Q: What does rev-vdW-DF2 give for trigonal Al2AsIn4N5 [P3m1]?
A: The cell volume per atom is 16 Å³/atom.

Task: estimate the vdW-DF-cx result for cubic Hf3N4 [I-43d] (under uniaxial strain of -1.2% in the [111] direction).
Answer: calculated minimum vertical band gap 0.909 eV
Measurements on unstrained Hf3N4 (cubic (c-Hf3N4), I-43d) find a band gap of 1.8 eV.

Q: What does LDA give for TaNbW6 [P4/mmm] (+1% biaxial strain in the (001) plane) (remark: doubtful: the k-mesh, or the interpolation on it, may be too coarse)?
A: The N(E) within ~0.2 eV of E_F is 0.383 states/eV per atom.

Task: estimate the r²SCAN result for CaPt2GaPb [P4/nmm] (-0.8% biaxial strain in the (001) plane).
Answer: lattice parameter a 4.185 Å, length of lattice vector c 12.00 Å, density 11.18 g cm⁻³, average nearest-neighbor distance 2.752 Å, shortest Ga nearest-neighbour distance 2.542 Å and longest Ga–X distance (X = first-shell neighbor) 2.542 Å

Task: estimate the HSE06+D3 result for triclinic C6H4F8N2O6 [P-1] ((100) in-plane biaxial strain of +1.6%, no out-of-plane cell relaxation).
Answer: calculated minimum vertical band gap 6.414 eV, strain-induced change in total energy -0.366 meV per atom and mean in-plane stress (negative in compression) 0.434 GPa

Q: What does LDA give for tetragonal Cd3Te5Zn2 [I-4m2] (remark: without LO-TO splitting)?
A: The highest optical phonon frequency at Γ is 206 cm-1.

Task: estimate the PBEsol result for monoclinic Ge3Ni2PdPtSi [Pm] (under uniaxial strain of -2.4% in the [001] direction).
Answer: cell volume per atom 14 Å³/atom

Task: estimate the HSE06 result for rhombohedral Al4GaZn3 [R-3m] (+2.4% shear, axes [1-100] and [11-20]).
Answer: calculated E_gap 0.0 eV

Task: estimate the r²SCAN result for orthorhombic Ca3MnN3 [Cmcm] (remark: not the ground state; doubtful: it includes the strain energy of another functional's geometry).
Answer: formation energy -1.1 eV/atom

Q: What does r²SCAN give for trigonal CdPbSe2 [P3m1]?
A: The cell volume per atom is 34 Å³/atom.

Task: estimate the r²SCAN result for rhombohedral CaGaZn2 [R-3m].
Answer: N(E) within ~0.2 eV of E_F 0.395 states/eV per atom, shear modulus (VRH average) 26.48 GPa, modulus of elasticity (Hill average) 67.81 GPa, single-crystal elastic constant C11 123.1 GPa, single-crystal elastic constant C12 38.04 GPa and single-crystal elastic constant C13 25.07 GPa

Task: estimate the SOGGA result for B19 TiPd [Pmma] (+1% uniaxial strain along [001]).
Answer: cell volume per atom 15 Å³/atom
As measured, unstrained TiPd (Pm-3m) has a volume of 16.08 Å³/atom (diffraction).